DyIrSi (Pnma): calculated and measured properties

Volume: calculated: r²SCAN 17.78 Å³/atom | lab: 17.72 Å³/atom (diffraction)